In3TiCl2F4 [P4/mmm] | r2SCAN+U | largest atom-resolved magnetic moment 0.70 μ_B | magnetization 0.00 T | energy of the lowest non-ferromagnetic order relative to the ferromagnetic state -28 meV per magnetic atom
Fe₂CoOs [No. 225] | r2SCAN+rVV10 | volume per atom 12 Å³/atom
NaBiSe2 [R-3m] | r2SCAN+rVV10 | E_form -0.9 eV/atom
RaNi₂GeP [No. 129] | r2SCAN | shear modulus 30 GPa | modulus of elasticity in tension 78 GPa
Bi3GaPoTe4 [P3m1] | HSE06 | theoretical E_g^dir 0.47 eV
Na₃AlAs₂ [No. 72] | G0W0 with the Wannier-Mott model (from r2SCAN) | lowest zero-momentum exciton energy E_X (G0W0/BSE) 2.17 eV
CsAgCl₂ [No. 70] | PBE | E_form -1.3 eV/atom
KCoS₂ [No. 15] | r2SCAN+rVV10 | mass density 2.92 g/cm3 | energy relative to competing phases 41 meV atom⁻¹ | cohesive energy of the solid 3.83 eV/atom
Ag₃HgCl₆ [No. 14] | r2SCAN+rVV10 | mass density 5.36 g/cm3 | cohesive energy of the solid 2.49 eV/atom
La₂Ni₂Zn [No. 71] | r2SCAN | E_form -0.3 eV/atom
Lu₂Hf₅O₁₃ [No. 2] | r2SCANh | volume per atom 12 Å³/atom
CsTaOF₄ [No. 83] | r2SCAN+rVV10 | K_0 34 GPa
CaNb2O4 [Pmc21], start: r²SCAN | G₀W₀@r2SCAN | smallest direct energy gap from single-shot GW with r²SCAN orbitals and eigenvalues 2.20 eV | ΔE_g (direct minus fundamental, G0W0 from r²SCAN) 0.27 eV
rock-salt cadmium selenide | HSEsol | volume per atom 22 Å³/atom [observed: CdSe (P63mc): volume 28.05 Å³/atom (diffraction)]
Zr₅Bi₃ [No. 15] | PBE | mass density 9.37 g/cm3 | energy relative to competing phases 19 meV atom⁻¹ | cohesive energy of the solid 5.16 eV/atom | total density of states (TDOS) at E_F 0.71 per eV per atom
Co₃GeSi₂ [No. 19] | r2SCAN | lowest plasma frequency ω_p along any direction 0.89 eV | plasma frequency maximized over polarization directions 0.89 eV | rms Fermi velocity 1.41 10⁵ m/s | ρλ 104.0 10⁻¹⁶ Ω m² | minimum ρλ over the transport axes 102.4 10⁻¹⁶ Ω m² | ρλ along the worst axis 106.5 10⁻¹⁶ Ω m²
Rb₄SbBr [No. 123] | HSE06 | theoretical electronic band gap 0.5 eV
Cr₂OsO₆ [No. 136] | r2SCAN | E_form -1.9 eV/atom
Cs2ThO3 [P63/mcm] | r2SCAN+rVV10 | E_form -2.8 eV/atom
K₂TlBi [No. 194] | PBE | E_form -0.3 eV/atom
Eu₃BrCl₅ [No. 156] | r2SCAN | magnetic moment per atom 2.3 μB per atom
LiCoMnO₄ [No. 74] | PBE | largest atom-resolved magnetic moment 2.43 μ_B | magnetization 0.00 T | energy of the lowest non-ferromagnetic order relative to the ferromagnetic state -5 meV per magnetic atom
zinc tin phosphide [No. 115] | r2SCAN+rVV10 | E_form -0.3 eV/atom [observed: ZnSnP2 (I-42d): formation enthalpy -86.6 kJ/mol]
YHBr [No. 166] | r2SCAN+rVV10 | monolayer ionization potential 3.28 eV | vacuum-level shift from one side of a freestanding layer to the other 0.00 eV | theoretical bulk-to-monolayer band-gap widening 0.00 eV | isolated-layer net areal moment density m/A 0 μB per nm² | energy per unit area required to peel a layer from the bulk 14.2 meV/Å^2
Cs₂TlBiCl₆ [No. 225] | r2SCAN+rVV10 | K_0 21 GPa
cubic lithium zinc antimonide | r2SCAN+rVV10 | K_0 49 GPa
ordered Sn₀.₂₅Si₀.₇₅S₂ [No. 1] | HSE06 | theoretical E_g^dir 3.74 eV
sodium arsenide [No. 185], Na-site vacancy | the study of a defect (r2SCAN, against HSE06's band edges) | energy of formation of the defect with the Fermi energy at the gap centre, in the growth limit that favours it 0.81 eV
Fe2Se3 [Pmmn] | PBE | E_form -0.2 eV/atom
Gd2Ni2In [Cmmm] | r2SCAN | mass density 8.76 g/cm3 | cohesive energy of the solid 4.43 eV/atom | total density of states (TDOS) at E_F 0.55 per eV per atom
lead iodide [No. 166] | PBE | E_form -0.7 eV/atom [observed: PbI2 (P-3m1): formation enthalpy -175.5 kJ/mol, or -0.6063 eV/atom (standard enthalpy quoted from a thermochemical table)]
BaCr₂As₂ [No. 139] | PBE | magnetic moment per atom 0.0 μB per atom